{"compound": "4H-C", "measured": "C (hexagonal diamond, P63/mmc): density 3.51 g/cm³ (theoretical density)", "method": "r²SCAN", "a-axis lattice constant [Å]": 2.512, "lattice parameter c [Å]": 8.287, "crystallographic density Dx [g/cm³]": 3.523, "avg. NN distance rNN [Å]": 1.540, "shortest C–X distance (X any atom) [Å]": 1.540}
{"compound": "ordered GaP0.2As0.4Sb0.4", "space_group": "#160", "method": "GGA-PBEsol", "a-axis lattice constant [Å]": 4.104, "lattice parameter c [Å]": 50.31, "crystallographic density Dx [g/cm³]": 5.249, "avg. NN distance rNN [Å]": 2.464}
{"compound": "ordered Si3.5Ge1.5C2", "space_group": "#160", "method": "rev-vdW-DF2", "a-axis lattice constant [Å]": 3.048, "lattice parameter c [Å]": 74.94, "crystallographic density Dx [g/cm³]": 3.821, "avg. NN distance rNN [Å]": 2.090, "min. Si–1NN distance [Å]": 1.849, "longest Si bond length in the first coordination shell [Å]": 2.767}
{"compound": "ordered In0.25Ga0.25Al0.5N", "space_group": "#8", "system": "+1.6% (001) biaxial strain", "method": "GGA-PBE", "a-axis lattice constant [Å]": 12.14, "lattice constant b [Å]": 3.304, "lattice parameter c [Å]": 5.629, "crystallographic density Dx [g/cm³]": 4.927, "avg. NN distance rNN [Å]": 1.957, "min. Al–1NN distance [Å]": 1.898}
{"compound": "InSb3Se2Te4", "space_group": "#8", "method": "PBE+D3(BJ)", "a-axis lattice constant [Å]": 19.66, "lattice constant b [Å]": 4.205, "lattice parameter c [Å]": 7.208, "crystallographic density Dx [g/cm³]": 6.457, "avg. NN distance rNN [Å]": 2.885, "conventional unit-cell parameter β [°]": 97.41}
{"compound": "PrFeCo3B", "space_group": "#191", "method": "GGA-PBE", "a-axis lattice constant [Å]": 5.155, "lattice parameter c [Å]": 6.807}
{"compound": "layered Li2MnO3", "space_group": "C2/m", "system": "+3% biaxial strain in the (001) plane", "measured": "Li2MnO3 (C2/m): a = 4.938, b = 8.542, c = 5.032 Å (synchrotron powder XRD, on the paper's own axes); unstrained Li2MnO3 (monoclinic C/2m, C2/m): density 3.868 g/cm³ (powder, pycnometry)", "method": "LDA", "a-axis lattice constant [Å]": 4.978, "lattice constant b [Å]": 8.607, "lattice parameter c [Å]": 4.867, "crystallographic density Dx [g/cm³]": 3.969, "avg. NN distance rNN [Å]": 1.931, "min. O–1NN distance [Å]": 1.886}
{"compound": "Fe2PdNi", "space_group": "P4/mmm", "method": "GGA-PBEsol", "a-axis lattice constant [Å]": 3.615, "lattice parameter c [Å]": 3.677, "crystallographic density Dx [g/cm³]": 9.567, "avg. NN distance rNN [Å]": 2.556, "min. Fe–1NN distance [Å]": 2.556, "longest Fe bond length in the first coordination shell [Å]": 2.578}
{"compound": "Cu6ZnBi", "space_group": "#25", "system": "-2% (010) biaxial strain", "method": "r²SCAN", "a-axis lattice constant [Å]": 4.124, "lattice constant b [Å]": 5.989, "lattice parameter c [Å]": 4.512, "crystallographic density Dx [g/cm³]": 9.771, "avg. NN distance rNN [Å]": 2.553, "min. Cu–1NN distance [Å]": 2.483}
{"compound": "hexagonal BaZrSe3", "space_group": "P63/mmc", "system": "at 3 GPa", "method": "GGA-PBE", "a-axis lattice constant [Å]": 7.066, "lattice parameter c [Å]": 6.270, "crystallographic density Dx [g/cm³]": 5.702, "avg. NN distance rNN [Å]": 2.847, "min. Ba–1NN distance [Å]": 3.535, "longest Ba bond length in the first coordination shell [Å]": 3.672}
{"compound": "ZrPt2NiSi4", "space_group": "#6", "system": "under uniaxial strain of +1.2% in the [001] direction", "method": "GGA-PBEsol", "a-axis lattice constant [Å]": 5.620, "lattice constant b [Å]": 3.550, "lattice parameter c [Å]": 6.114, "crystallographic density Dx [g/cm³]": 8.883, "avg. NN distance rNN [Å]": 2.426, "min. Zr–1NN distance [Å]": 2.576}
{"compound": "ordered Cd0.2Zn0.8Se", "space_group": "#119", "system": "under uniaxial strain of -0.8% in the [110] direction", "method": "GGA-PBE", "a-axis lattice constant [Å]": 4.101, "lattice parameter c [Å]": 29.37, "crystallographic density Dx [g/cm³]": 5.168, "avg. NN distance rNN [Å]": 2.506, "min. Cd–1NN distance [Å]": 2.658, "longest Cd bond length in the first coordination shell [Å]": 2.658}
{"compound": "ZrAgZnC2", "space_group": "#119", "system": "at 6 gigapascals", "method": "GGA-PBE", "a-axis lattice constant [Å]": 3.985, "lattice parameter c [Å]": 11.38, "crystallographic density Dx [g/cm³]": 5.301, "avg. NN distance rNN [Å]": 2.084, "min. Zn–1NN distance [Å]": 2.149, "longest Zn bond length in the first coordination shell [Å]": 2.149}
{"compound": "Pt4Co2Ge3", "space_group": "#38", "system": "-0.5% (001) biaxial strain", "method": "GGA-PBE", "a-axis lattice constant [Å]": 3.657, "lattice constant b [Å]": 10.86, "lattice parameter c [Å]": 6.602, "crystallographic density Dx [g/cm³]": 14.14, "avg. NN distance rNN [Å]": 2.436, "min. Ge–1NN distance [Å]": 2.371}
{"compound": "rutile SnO2", "system": "starting from the rutile prototype", "measured": "a = 4.737, c = 3.185 Å (tetragonal), density 7 g/cm³ (tetragonal)", "method": "GGA-PBEsol", "a-axis lattice constant [Å]": 4.769, "lattice parameter c [Å]": 3.212, "crystallographic density Dx [g/cm³]": 6.851, "avg. NN distance rNN [Å]": 2.066, "shortest Sn–X distance (X any atom) [Å]": 2.066}
{"compound": "W2MoS9", "space_group": "#65", "system": "at 0.5 gigapascals", "method": "r²SCAN", "a-axis lattice constant [Å]": 9.046, "lattice constant b [Å]": 15.66, "lattice parameter c [Å]": 4.650, "crystallographic density Dx [g/cm³]": 3.793, "avg. NN distance rNN [Å]": 2.328, "min. Mo–1NN distance [Å]": 2.325}
{"compound": "LiNa2CuSe2", "space_group": "#187", "system": "+1% (0001) biaxial strain", "method": "GGA-PBEsol", "a-axis lattice constant [Å]": 4.197, "lattice parameter c [Å]": 7.815, "crystallographic density Dx [g/cm³]": 3.823, "avg. NN distance rNN [Å]": 2.649, "min. Na–1NN distance [Å]": 3.102, "longest Na bond length in the first coordination shell [Å]": 3.124}
{"compound": "WC-type MoN", "measured": "a = 2.87, c = 2.81 Å (Bh); MoN (phase not stated): density 9180 kg/m³", "method": "GGA-PBEsol", "a-axis lattice constant [Å]": 2.842, "lattice parameter c [Å]": 2.823, "crystallographic density Dx [g/cm³]": 9.244, "avg. NN distance rNN [Å]": 2.165}
{"compound": "Y3Fe3Bi4", "space_group": "#43", "method": "GGA-PBE", "a-axis lattice constant [Å]": 13.90, "lattice constant b [Å]": 14.04, "lattice parameter c [Å]": 9.897}
{"compound": "TaMoS4", "space_group": "#187", "system": "+1.5% (0001) biaxial strain", "method": "PBE+D3(BJ)", "a-axis lattice constant [Å]": 3.275, "lattice parameter c [Å]": 11.96, "crystallographic density Dx [g/cm³]": 6.057, "avg. NN distance rNN [Å]": 2.444, "min. Ta–1NN distance [Å]": 2.461, "longest Ta bond length in the first coordination shell [Å]": 2.461}
{"compound": "Li2MgMnPd4", "space_group": "#166", "system": "-3.6% (0001) biaxial strain", "method": "GGA-PBEsol", "a-axis lattice constant [Å]": 4.125, "lattice parameter c [Å]": 21.61, "crystallographic density Dx [g/cm³]": 8.115, "avg. NN distance rNN [Å]": 2.540, "min. Mg–1NN distance [Å]": 2.571, "longest Mg bond length in the first coordination shell [Å]": 2.705}
{"compound": "HfWO4", "space_group": "#4", "system": "under uniaxial strain of +1.2% in the [100] direction", "method": "r²SCAN", "a-axis lattice constant [Å]": 5.090, "lattice constant b [Å]": 4.977, "lattice parameter c [Å]": 5.303, "crystallographic density Dx [g/cm³]": 10.79, "avg. NN distance rNN [Å]": 2.061, "min. W–1NN distance [Å]": 2.029}
{"compound": "Dy5Eu5Ge6", "space_group": "#38", "method": "PBE+U", "a-axis lattice constant [Å]": 6.801, "lattice constant b [Å]": 15.05, "lattice parameter c [Å]": 8.805}
{"compound": "ordered CdS0.5Se0.5", "space_group": "#156", "system": "P3m1 chemical order, 33% hetero-pairs", "method": "GGA-PBEsol", "a-axis lattice constant [Å]": 4.216, "lattice parameter c [Å]": 20.65, "crystallographic density Dx [g/cm³]": 5.264, "avg. NN distance rNN [Å]": 2.561}
{"compound": "ordered Hf0.5Zr0.5Si", "space_group": "#14", "system": "under uniaxial strain of -3% in the [001] direction", "method": "GGA-PBEsol", "a-axis lattice constant [Å]": 6.490, "lattice constant b [Å]": 6.951, "lattice parameter c [Å]": 6.259, "crystallographic density Dx [g/cm³]": 8.072, "avg. NN distance rNN [Å]": 2.534, "min. Hf–1NN distance [Å]": 2.670}
{"compound": "SrPbAsI", "space_group": "#25", "method": "PBE+D3(BJ)", "a-axis lattice constant [Å]": 4.340, "lattice constant b [Å]": 5.015, "lattice parameter c [Å]": 8.316, "crystallographic density Dx [g/cm³]": 4.557, "avg. NN distance rNN [Å]": 2.940}
{"compound": "ZrSSe", "space_group": "#156", "system": "under uniaxial strain of -1.2% in the [11-20] direction", "method": "PBE+D3(BJ)", "a-axis lattice constant [Å]": 3.682, "lattice parameter c [Å]": 5.896, "crystallographic density Dx [g/cm³]": 4.887, "avg. NN distance rNN [Å]": 2.592, "min. Zr–1NN distance [Å]": 2.546, "longest Zr bond length in the first coordination shell [Å]": 2.696}
{"compound": "ordered Sn0.5Si0.25Ge0.25O2", "space_group": "#47", "method": "r²SCAN", "a-axis lattice constant [Å]": 3.002, "lattice constant b [Å]": 6.398, "lattice parameter c [Å]": 6.521, "crystallographic density Dx [g/cm³]": 6.181, "avg. NN distance rNN [Å]": 1.901}
{"compound": "post-perovskite CaPtO3", "system": "at 4 gigapascals", "measured": "CaPtO3 (Cmcm): a = 3.126, b = 9.92, c = 7.351 Å (on the paper's own axes)", "method": "GGA-PBE", "a-axis lattice constant [Å]": 3.157, "lattice constant b [Å]": 9.870, "lattice parameter c [Å]": 7.367, "crystallographic density Dx [g/cm³]": 8.194, "avg. NN distance rNN [Å]": 2.087, "average distance from the Ca site to its 2 nearest neighbors [Å]": 2.275}
{"compound": "MgTiGeO5", "space_group": "Amm2", "system": "+4.5% biaxial strain in the (100) plane", "method": "GGA-PBEsol", "a-axis lattice constant [Å]": 9.606, "lattice constant b [Å]": 3.843, "lattice parameter c [Å]": 10.17, "crystallographic density Dx [g/cm³]": 3.977, "avg. NN distance rNN [Å]": 1.939, "min. Mg–1NN distance [Å]": 2.011}
{"compound": "Ba2ScNbO6", "space_group": "#25", "system": "+2.4% (010) biaxial strain", "method": "GGA-PBEsol", "a-axis lattice constant [Å]": 4.182, "lattice constant b [Å]": 8.100, "lattice parameter c [Å]": 4.237, "crystallographic density Dx [g/cm³]": 5.883, "avg. NN distance rNN [Å]": 2.148, "longest O bond length in the first coordination shell [Å]": 2.153}
{"compound": "ZrMoO5", "space_group": "#6", "system": "-2% (010) biaxial strain", "method": "GGA-PBEsol", "a-axis lattice constant [Å]": 3.844, "lattice constant b [Å]": 3.773, "lattice parameter c [Å]": 6.347, "crystallographic density Dx [g/cm³]": 4.862, "avg. NN distance rNN [Å]": 1.875, "min. O–1NN distance [Å]": 1.754}